CoNi2Fe3 [P3m1] by DFT-PBEsol -> density of states within about 0.4 eV of the Fermi energy 0.957 states/eV per atom, spin polarisation near the Fermi level -48.04 %, largest atomic spin magnetic moment 2.612 μ_B
Nb₃W [Fm3̄m], tantalum-on-tungsten substitution, 1 in every 8 substituted by DFT-PBEsol -> density of states within about 0.4 eV of the Fermi energy 1.083 states/eV per atom
TiTaSi2 [P-6m2], neutral Ti vacancy, 36-atom cell by DFT-r2SCAN -> density of states within about 0.4 eV of the Fermi energy 0.540 states/eV per atom
Nb₄N₅ [I4/m] by DFT (LDA) -> density of states within about 0.4 eV of the Fermi energy 0.242 states/eV per atom
WCrN₂ [P3m1] by DFT-PBE (remark: doubtful) -> density of states within about 0.4 eV of the Fermi energy 0.586 states/eV per atom
MnZnS₂ [P4/mmm] by DFT (LDA) -> density of states within about 0.4 eV of the Fermi energy 0.421 states/eV per atom, spin polarisation near the Fermi level -32.24 %, largest atomic spin magnetic moment 3.543 μ_B
Li2Ag4SnGe [R-3m], neutral Ge-on-Li antisite, 32-atom cell by DFT-PBE (remark: doubtful) -> density of states within about 0.4 eV of the Fermi energy 0.262 states/eV per atom
MoSi₄C₅ [P3m1], neutral vacant carbon site (site 4 of 5), simulation box of 40 atoms by DFT-PBE (remark: doubtful: the average over energy may be far from the value at the Fermi level itself, and can even change the other way) -> density of states within about 0.4 eV of the Fermi energy 0.261 states/eV per atom
CsMn2P2 [I4/mmm] by vdW-DF -> density of states within about 0.4 eV of the Fermi energy 0.662 states/eV per atom, spin polarisation near the Fermi level -60.82 %, largest atomic spin magnetic moment 1.855 μ_B [experiment: ordered moment 2.94 μB (for Mn, 3.5 K, neutron powder diffraction)]
HfTi4N5 [R-3m], neutral Hf vacancy, 40-atom cell by DFT-PBEsol -> density of states within about 0.4 eV of the Fermi energy 0.366 states/eV per atom
rock salt CdTe by DFT-PBE -> density of states within about 0.4 eV of the Fermi energy 0.366 states/eV per atom
Li [Im-3m] by DFT-PBEsol -> density of states within about 0.4 eV of the Fermi energy 0.490 states/eV per atom, direction-averaged ωp 6.695 eV, direction-averaged resistivity scaling figure of merit (ρ0λ) 9.482 10⁻¹⁶ Ω m² [experiment: plasma energy 6.4 eV (Drude fit to optical data)]
Ti2GaAl [Pmmm] by PW91 -> density of states within about 0.4 eV of the Fermi energy 0.810 states/eV per atom
bcc K by DFT (LDA) -> density of states within about 0.4 eV of the Fermi energy 0.795 states/eV per atom
TiGa₃O₆ [R3] by DFT-PBE (remark: doubtful) -> density of states within about 0.4 eV of the Fermi energy 0.318 states/eV per atom, spin polarisation near the Fermi level 90.12 %
Heusler TiAlCo₂ by rSCAN (remark: doubtful) -> density of states within about 0.4 eV of the Fermi energy 0.354 states/eV per atom, spin polarisation near the Fermi level 83.23 %, largest atomic spin magnetic moment 0.833 μ_B [experiment: ordered moment 0.35 μB (for Co)]